DFT results

At the DFT-LDA level, WO3 (P21/c) shows a volume of 13 Å³ per atom. In experiments on WO3 (P4/nmm), the volume is 13.83 Å³/atom (diffraction). At the DFT (r2SCAN) level, Ta2ZrN3 (#190) shows a volume of 12 Å³ per atom. According to PET-OMat-S (machine-learned potential), Pd2In3 (#164) (-1% uniaxial strain parallel to [11-20]) has a volume of 21 Å³ per atom. According to vdW-DF-C09, Ca3AlO (Pm-3m) (remark: without LO-TO splitting) has a highest zone-center phonon of 300 cm⁻¹. According to DFT (r2SCAN), K3BAs2 (#15) has a formation energy of -0.5 eV per atom. According to r²SCAN-L, Nb2PdSi2 (#71) (+1.5% uniaxial strain parallel to [100]) has a volume of 15 Å³ per atom. At the r²SCAN+D3(BJ) level, TaNbGaB (Cm) shows a density of states within about 0.4 eV of the Fermi level of 0.318 states/eV per atom. At the DFT (PBEsol) level, LiInTe2 (P-3m1) shows a lowest optical phonon at the zone centre (negative if imaginary) of 86.63 cm⁻¹. At the DFT (PBEsol) level, Ge7S5Se2 (#166) shows a computed band gap of 0.0 eV. According to DFT (r2SCAN), Be2CdZn2S5 (#160) (fixed Be2CdZn2Se5 cell) has a computed smallest direct gap of 2.223 eV. At the r²SCAN+D3(BJ)-ATM level, ZnAl2O4 spinel (Fd-3m) (-1% biaxial strain in the (110) plane) shows a volume of 9 Å³ per atom. As measured, unstrained ZnAl2O4 (Fd-3m) has a volume of 9.46 Å³/atom (diffraction). At the PBEsol+DMFT level, γ′-Ni3Al (#221) (ε_biax = +1.6% in the (001) plane) shows a largest lasting moment of a d shell in the paramagnet of 0.166 μB, a largest instantaneous moment of a d shell of 1.007 μB and a mass enhancement of the quasiparticles of 1.679. At the PET-OMat-S (machine-learned potential) level, In2AlNAs2 (#119) (remark: without LO-TO splitting) shows a highest zone-center phonon of 405 cm⁻¹. At the PET-OMat-S (machine-learned potential) level, ZrW2MoSi8 (#47) shows a volume of 14 Å³ per atom. At the DFT (r2SCAN) level, Ca2In2O5 (#121) shows a formation energy of -2.3 eV per atom. At the DFT (PBEsol) level, BeCd2S2Se (#44) (remark: without LO-TO splitting) shows a highest zone-center phonon of 501 cm⁻¹.